DFT results

When Ca₂IrO₄ (space group I4/mmm, #139) is calculated with r²SCAN+SOC, the density of states N(E) averaged over approximately EF ± 0.2 eV is 0.354 states/eV per atom.
We ran DFT (LDA) on Ga3AlN2As2 (space group Pm) (on the lattice of Ga3AlN2P2) and found that its density of states N(E) averaged over approximately EF ± 0.2 eV is 0.042 states/eV per atom.
We ran r²SCAN+rVV10 on CdHg₂Te₃ (space group P3̄m1, #164) (remark: doubtful) and found that its density of states N(E) averaged over approximately EF ± 0.2 eV is 0.486 states/eV per atom.
In the lab, FeNi (alloy, Fm-3m) shows an ordered moment of 2.6 μB (for Fe, neutron diffuse scattering). When FeNi (space group R3̄m, #166) is calculated with DFT-r2SCAN, the density of states N(E) averaged over approximately EF ± 0.2 eV is 0.849 states/eV per atom, the Fermi velocity averaged over the Fermi surface is 3.815 10⁵ m/s, the spin polarisation of the electronic states near the Fermi level is -68.59 % and the largest local magnetic moment (spin contribution) is 2.794 Bohr magnetons.
When FeMnPtAu5 (space group Pmm2) is calculated with DFT (LDA), the density of states N(E) averaged over approximately EF ± 0.2 eV is 0.718 states/eV per atom, the spin polarisation of the electronic states near the Fermi level is -52.31 % and the largest local magnetic moment (spin contribution) is 3.820 Bohr magnetons.
We ran DFT-PBEsol on Hf₅Fe (space group C2/m, #12) (+1% strain applied along the [001] axis) and found that its density of states N(E) averaged over approximately EF ± 0.2 eV is 1.070 states/eV per atom, its strain energy is 0.583 meV/atom and its uniaxial tensile stress (negative in compression) is 1.044 GPa.
When Ru₂PtNiAl₄ (space group P4mm, #99) is calculated with DFT-HSE06, the density of states N(E) averaged over approximately EF ± 0.2 eV is 0.237 states/eV per atom, the Hill-averaged shear modulus GH is 103.7 GPa, the Hill-averaged Young's modulus is 265.7 GPa, the elastic modulus C11 is 307.3 GPa, the elastic modulus C12 is 173.4 GPa and the elastic modulus C13 is 118.4 GPa.
We ran TM on InSH (space group P-6m2) and found that its density of states N(E) averaged over approximately EF ± 0.2 eV is 0.277 states/eV per atom and its Fermi velocity averaged over the Fermi surface is 5.019 10⁵ m/s.
When V2ReS3Se3 (space group Cm) is calculated with SOGGA, the density of states N(E) averaged over approximately EF ± 0.2 eV is 0.326 states/eV per atom, the spin polarisation of the electronic states near the Fermi level is -32.36 % and the largest local magnetic moment (spin contribution) is 0.451 Bohr magnetons.
When CuCo₃Al₂ (space group P4/mmm, #123) (lattice fixed to that of TiCo₃Al₂) is calculated with DFT-r2SCAN, the density of states N(E) averaged over approximately EF ± 0.2 eV is 0.610 states/eV per atom, the spin polarisation of the electronic states near the Fermi level is -40.82 % and the largest local magnetic moment (spin contribution) is 1.418 Bohr magnetons.
We ran DFT-PBEsol on Hf₂Sn (space group I4/mmm, #139) (remark: doubtful: the average over energy may be far from the value at the Fermi level itself, and can even change the other way) and found that its density of states N(E) averaged over approximately EF ± 0.2 eV is 0.507 states/eV per atom.
We ran WC on Nb₅V₂ (space group I4/mmm, #139) and found that its density of states N(E) averaged over approximately EF ± 0.2 eV is 1.546 states/eV per atom.
When W₂CoPt₂Ni (space group P4mm, #99) (lattice fixed to that of Fe₂CoPt₂Ni) is calculated with DFT-PBEsol, the density of states N(E) averaged over approximately EF ± 0.2 eV is 0.982 states/eV per atom, the spin polarisation of the electronic states near the Fermi level is -44.35 %, the Hill-averaged shear modulus GH is 179.3 GPa, the Hill-averaged Young's modulus is 471.3 GPa, the elastic modulus C11 is 718.2 GPa and the elastic modulus C12 is 225.6 GPa.
When Fe₆GaTl (space group P4/mmm, #123) is calculated with WC, the density of states N(E) averaged over approximately EF ± 0.2 eV is 0.470 states/eV per atom, the spin polarisation of the electronic states near the Fermi level is -58.17 % and the largest local magnetic moment (spin contribution) is 2.508 Bohr magnetons.
When FeCo₂PtN (space group P4/mmm, #123) (+1% isotropic strain within the (001) plane) is calculated with TPSS, the density of states N(E) averaged over approximately EF ± 0.2 eV is 0.656 states/eV per atom, the spin polarisation of the electronic states near the Fermi level is -67.04 % and the largest local magnetic moment (spin contribution) is 2.558 Bohr magnetons.
When Pt₅SnSb (space group P4/mmm, #123) is calculated with rSCAN, the density of states N(E) averaged over approximately EF ± 0.2 eV is 0.403 states/eV per atom.
Measurements on FePt (P4/mmm) find an ordered moment of 2.8 μB (for Fe, by neutron diffraction, on a bulk sample). Measurements on FePt (L1_0, P4/mmm) find a magnetic anisotropy constant of 7 MJ/m³ (K1). When L10 iron platinum is calculated with WC, the density of states N(E) averaged over approximately EF ± 0.2 eV is 0.637 states/eV per atom, the Fermi velocity averaged over the Fermi surface is 5.056 10⁵ m/s, the spin polarisation of the electronic states near the Fermi level is -36.50 %, the largest local magnetic moment (spin contribution) is 2.821 Bohr magnetons, the E_MCA (positive: easy axis, negative: easy plane) is 1.420 meV/atom and the E_MCA/V (easy axis positive) is 16.76 MJ/m³.
Experimentally, unstrained MnCo2Sn (L2_1, Fm-3m) has an ordered moment of 4 μB (for Mn). We ran PBEsol+SOC on MnCo2Sn (space group Fm-3m) (+1% uniaxial strain along [110]) and found that its density of states N(E) averaged over approximately EF ± 0.2 eV is 0.319 states/eV per atom, its largest local magnetic moment (spin contribution) is 3.136 Bohr magnetons and its maximum magnitude of the site-projected orbital moment is 0.034 Bohr magnetons.
We ran DFT-HSE06 on TaRh₃Co₃Al (space group Amm2, #38) (shear strain of +0.75% between the [001] and [010] directions) and found that its density of states N(E) averaged over approximately EF ± 0.2 eV is 0.482 states/eV per atom, its strain energy is 0.283 meV/atom and its tangential stress is 0.935 GPa.
We ran DFT-PBEsol on Y₂BiO₂ (space group I4/mmm, #139) (under an applied pressure of 2.5 GPa) and found that its density of states N(E) averaged over approximately EF ± 0.2 eV is 0.118 states/eV per atom.
We ran WC on ordered W₀.₅Mo₀.₅ (space group Cmm2, #35) (+3% isotropic strain within the (001) plane) and found that its density of states N(E) averaged over approximately EF ± 0.2 eV is 0.571 states/eV per atom, its strain energy is 39.77 meV/atom and its ⟨σ∥⟩ (tension positive) is 12.91 GPa.
We ran DFT-PBEsol on ordered In₀.₅Ga₀.₅As₀.₂₅Sb₀.₇₅ (space group R3̄m, #166) (remark: doubtful) and found that its density of states N(E) averaged over approximately EF ± 0.2 eV is 0.567 states/eV per atom.
When Ti₃SeTe₅ (space group P3m1, #156) (shear strain of +1.5% between the [11̄00] and [112̄0] directions) is calculated with DFT (LDA), the density of states N(E) averaged over approximately EF ± 0.2 eV is 0.483 states/eV per atom.
When Ag₂In₅ (space group C2/m, #12) (lattice fixed to that of Cu₂In₅) is calculated with DFT-r2SCAN, the density of states N(E) averaged over approximately EF ± 0.2 eV is 0.378 states/eV per atom.